With HSE06, we obtain for α-PbO [P4/nmm] a computed Eg of 1.95 eV. Experiment gives PbO (P4/nmm) a band gap of 1.9 eV (tetragonal alpha-PbO, optical measurement).
Calculations on nickel monosulfide [No. 131] (cell parameters taken from PtS) with LDA yield a total magnetic moment per atom of 0.00 μB per atom.
Calculations on TiTaMoAl [No. 216] with EAM (force field) yield a polycrystalline longitudinal elastic wave velocity vl of 4.774 km/s, a transverse wave speed cT in a polycrystalline solid of 2.227 km/s and a ΘD (elastic) of 287.5 K.
Calculations on W₂Mo₂SeS₇ [No. 8] ((100) biaxial strain, ε = +1%) with PBE+D3(BJ) yield a computed minimum vertical band gap of 1.187 eV.